Cr3Fe2Co2 (space group Cm) by PBEsol → average distance from the Cr site to its first coordination shell 2.535 Å
Au2I4BrCl (space group Pm) by r2SCAN → me* 1.59 m_0
TlAlF6 (space group R-3) by SevenNet-0 (machine-learned potential) → Voigt–Reuss–Hill shear modulus 25.88 GPa, isotropic Young's modulus in the Voigt–Reuss–Hill (VRH) scheme 59.04 GPa, C11 55.75 GPa, C12 -5.18 GPa, C13 23.17 GPa, C33 72.08 GPa
TiPd3 (space group Pmmn) by PBEsol → volume per atom 15 A^3/atom [experimental value: TiPd3 (Pm-3m): volume 13.94 Å³/atom (diffraction)]